DFT results

(0001) 2H-Au surface, thickness t = 12.2 Å; revPBE+D3(BJ); work function: 5.12 eV [lab value: Au (Fm-3m): work function 5.3 eV (approximate)]
Fe5Mn in P2/m, No. 10; MEAM (force field); compression modulus: 164 GPa
Pt3CuAl8 in Cmmm, Pb substituting for Al (next to 4 Pt), 1 in 16; DFT (PBEsol); D(E) averaged from about 0.4 eV below to about 0.4 eV above EF: 0.367 states/eV per atom
Na2Te in Pnma, P substituting for Te, 1 in 8; r2SCAN+rVV10; total spin moment ms of the cell: 1 μ_B; max. atomic spin moment ms: 0.305 μ_B
ZrSnO4 in I41/amd, (001) surface, 5.2 Å film; LAK (remark: doubtful: it includes the strain energy of another functional's geometry); specific surface energy: 2.28 J m⁻²
(111) fluorite-type NiSi2 surface, thickness t = 9.3 Å; vdW-DF-cx; D(E) averaged from about 0.2 eV below to about 0.2 eV above EF: 0.352 states/eV per atom
Sb4S3Te3 in Cm; PBE+D3(BJ); a-axis length: 7.057 Å; b: 4.074 Å; c lattice constant: 19.07 Å
Ag12AlSb2Si in Fmm2, No. 42; DFT (PBEsol); D(E) averaged from about 0.4 eV below to about 0.4 eV above EF: 0.259 states/eV per atom; mixing enthalpy with respect to Pmm2 Ag6SiSb and Pmm2 Ag6AlSb: 0.257 meV/atom
(10-10) wurtzite TeZn surface in P6_3mc, No. 186, thickness t = 14.8 Å; HSE06@PBE; calculated E_gap: 2.48 eV [lab value: TeZn (P63mc): band gap 2.3 eV (nanostructure, micro-photoluminescence of single nanowires at room temperature)]
Br6CaCsRbZn in F-43m, No. 216; PET-MAD-S 1.6 (machine-learned potential); heat of formation: -1.92 eV atom⁻¹
S2Sn, 2D slab; PBEsol+D3; valence band maximum below the vacuum level: 6.78 eV
ClRe3Se4 in P-1, No. 2, 2D slab, 1L; PBE+D3(BJ); cleaving energy: 0.44 J m⁻²
(11-20) ordered Sc0.5Ga0.5N surface in P3m1, No. 156, thickness t = 8.5 Å; DFT (PBE); average distance from each atom to its closest neighbor: 1.963 Å; vertical distance between the film's topmost and bottommost nuclei: 6.970 Å; minimum interatomic distance: 1.871 Å
CsF4H2K in I422, No. 97; DFT (PBEsol); hole effective mass mh* harmonically averaged over directions: 2.916 mₑ
Pt3PdSi4 in Pm, neutral Si vacancy (site 2 of 4), 32-atom cell, from the pure elements; DFT (PBE); defect formation enthalpy ΔHf: 0.53 eV
AuGaTe2 in R3m, (11-20) surface, 8.9 Å film; MACE-MPA-0 (machine-learned potential); specific surface energy: 0.06 J m⁻²